DFT results

Mg3SeTe2 in Cmc21; DD-RSH-CAM; calculated band gap by DD-RSH-CAM: 4.05 eV
double perovskite Ca2INaO6; DD-RSH-CAM; calculated band gap by DD-RSH-CAM: 7.25 eV
ZnWO4 (zinc tungstate) in P2/c; DD-RSH-CAM; calculated band gap by DD-RSH-CAM: 5.58 eV
cubic perovskite barium zirconate; DD-RSH-CAM; calculated band gap by DD-RSH-CAM: 5.84 eV; vs experiment: band gap 5.0 eV (perovskite, powder, optical spectroscopy)
Ag2HgSe2SiTe2 in C2; DD-RSH-CAM; calculated band gap by DD-RSH-CAM: 1.27 eV
wurtzite CdSe in P63mc, atoms: as cut; DD-RSH-CAM; calculated band gap by DD-RSH-CAM: 2.06 eV; vs experiment: band gap 1.7 eV (hexagonal)
rock-salt barium polonide; DD-RSH-CAM; calculated band gap by DD-RSH-CAM: 2.44 eV
SbB3O6 in C2; DD-RSH-CAM; calculated band gap by DD-RSH-CAM: 7.02 eV
Ba3F2N2Sr in Cm, atoms: as cut; DD-RSH-CAM; calculated band gap by DD-RSH-CAM: 2.95 eV